Simulation summary

Within r2SCAN, Ta2SiC (P63/mmc) is found to have a B_0 of 237 GPa. Within r2SCAN, tricopper silicide (Cu3Si) (P63/mmc) is found to have a B_0 of 165 GPa. LuMo2SiC (Cmcm) was studied in r2SCAN, where its B_0 equals 170 GPa. Within r2SCAN, Ba3SrO4 (Pm-3m) is found to have a B_0 of 79 GPa. Within r2SCAN, Zr2TaNb2Al15 (I4/mmm) is found to have a B_0 of 125 GPa. GaAlTeO6 (P42nm) was studied in r2SCAN, where its B_0 equals 221 GPa. Within r2SCAN, Li2TaIr4Al (P4/mmm) is found to have a B_0 of 221 GPa. Ti2AlN (P4/nmm) was studied in r2SCAN, where its B_0 equals 162 GPa. In experiments on Ti2AlN (MAX 211), the bulk modulus is 169 GPa (anvil cell compression). MnFeB2 (I41md) was studied in r2SCAN, where its B_0 equals 243 GPa. Within r2SCAN, Ta8CoSi3 (P4/mcc) is found to have a B_0 of 228 GPa. Within r2SCAN, ζ-Fe2N-type tungsten semicarbide is found to have a B_0 of 353 GPa. rhombohedral perovskite lanthanum aluminum oxide was studied in r2SCAN, where its B_0 equals 201 GPa. When LaAlO3 (R-3c) is measured, the bulk modulus is 190 GPa. Within r2SCAN, Nb2WB2 (P4/mbm) is found to have a B_0 of 286 GPa. BeZnGe2As4 (I-4) was studied in r2SCAN, where its B_0 equals 73 GPa. Ba2BN2F (R-3m) was studied in PBEsol, where its B_0 equals 44 GPa. Hf4Ta2AlC5 (P-62m) was studied in r2SCAN, where its B_0 equals 226 GPa. Within r2SCAN, Sc3MgO (Pm-3m) is found to have a B_0 of 90 GPa. Mg2Zn2InNS4 (P3m1) was studied in r2SCAN, where its B_0 equals 86 GPa. Cu2Mg9S10 (P-3m1) was studied in PBEsol, where its B_0 equals 81 GPa. Within r2SCAN, ScNbGaC (P-6m2) is found to have a B_0 of 140 GPa. Within r2SCAN, Al5WO9 (P-3) is found to have a B_0 of 263 GPa. Within r2SCAN, Zn8TeSe2S5 (P-42m) is found to have a B_0 of 70 GPa. Hf5Al4 (P63/mcm) was studied in r2SCAN, where its B_0 equals 117 GPa. W9Re (R-3m) was studied in r2SCAN, where its B_0 equals 327 GPa.